Calculated properties

r2SCAN run on rhombohedral Ca2SnGeO6 (R3) finished: atomic volume = 12.4 Å^3/atom
HSE06 run on trigonal Ca3Sb2 (P312) finished: calculated minimum direct energy gap = 0.50 eV, density ρ = 3.64 g/cm^3, signed distance to the hull of all other phases (positive above) = 34 meV atom⁻¹
PBEsol run on hexagonal LiCaSn (P6_3/mmc) finished: atomic volume = 24.1 Å^3/atom
r2SCAN run on Nb3B2 (P4/mbm) finished: density ρ = 7.86 g/cm^3, signed distance to the hull of all other phases (positive above) = -32 meV atom⁻¹, crystal binding energy relative to isolated atoms = 7.05 eV per atom, total DOS at the Fermi energy = 0.27 per eV per atom; vs experiment: density 7.95 g/cm³ (tetragonal, theoretical density from lattice)
PBEsol run on cubic TmH2 (Fm-3m) finished: atomic volume = 10.6 Å^3/atom; vs experiment: volume 10.99 Å³/atom (diffraction)
r2SCAN run on tetragonal La2YMg2 (I4/mmm), (110) face finished: WF = 3.31 eV
Boltzmann equation in r²SCAN run on ThZnSbN (P4/nmm), temperature: 300 finished: average lattice thermal conductivity at 300 K from the Boltzmann transport equation with r2SCAN = 4.63 W/(m K), smallest principal value of the lattice thermal conductivity tensor at 300 K calculated with the r²SCAN functional = 1.44 W/(m K), ratio of the largest to the smallest principal lattice thermal conductivity at 300 K calculated with r2SCAN = 4.3, mean fractional phonon linewidth ⟨Γ/ω⟩ at T = 300 K from r²SCAN = 2.0 %, off-diagonal share of the lattice thermal conductivity at 300 K from r2SCAN Boltzmann transport = 2.35 %
r²SCAN+rVV10 run on tetragonal Li2MgCd4SiTe8 (I-4m2) finished: magnetization M = 0.00 Bohr magnetons per atom
HSE06+D3 run on BaSe2 (Cmce) finished: heat of formation = -1.55 eV per atom
Meep, on r²SCAN with the gap of HSE06 run on orthorhombic CaIn2S4 (Cccm), gap: HSE06, wavelength: 193, period: 100, width: 30, height: 150 finished: polarization extinction ratio (PER) of the wire grid at 193 nm = 31.8 dB, TM transmittance of the wire-grid polarizer at 193 nm = 25 %
r2SCAN run on Ta3Zn3N (Fd-3m), (110) surface finished: surface energy per unit area = 2.44 J m-2
r²SCAN+rVV10 run on tetragonal RbBaTiNbO6 (P4mm) finished: density ρ = 5.78 g/cm^3, signed distance to the hull of all other phases (positive above) = 26 meV atom⁻¹, crystal binding energy relative to isolated atoms = 6.29 eV per atom